Ce2O3 (cerium sesquioxide) (No. 164) by r2SCAN+U => total magnetic moment per atom 0.00 μ_B/atom
MnPO4 (manganic phosphate) (No. 15) by r2SCAN+U+rVV10 => theoretical VBM–CBM gap 2.41 eV
NiMnO(SO4) (No. 74) by r2SCAN meta-GGA => mass density 4.07 g/cm³, E_compound − E_competing phases 118 meV/atom, cohesive energy E_c 4.62 eV atom⁻¹
ScMn6Ge6 (Immm) by r2SCAN meta-GGA => volume per atom 14.1 A^3/atom [experiment: ScMn6Ge6 (P6/mmm): volume = 14.33 Å³/atom (diffraction)]
NaLiSb2O4 (No. 2) by r2SCAN meta-GGA => mass density 4.14 g/cm³, E_compound − E_competing phases 44 meV/atom, cohesive energy E_c 4.04 eV atom⁻¹
UCr4C4 (No. 87), temperature: 1600 by PET-OMat => average linear CTE (300–1600 K, MD with a universal MLIP) 8.6 ×10⁻⁶ K⁻¹, difference between the highest and lowest axial thermal expansion coefficients over 300–1600 K from molecular dynamics with a universal machine-learning potential 11.6 ×10⁻⁶ K⁻¹
Li2CeF6 (No. 162) by r2SCAN meta-GGA => total magnetic moment per atom 0.00 μ_B/atom
FeVO4 (ferric vanadate) (No. 109) by r2SCAN+U => max. AM spin splitting 0.62 eV, average AM spin splitting 0.107 eV, energy of the lowest non-altermagnetic order relative to the lowest altermagnetic order 22.4 meV per magnetic atom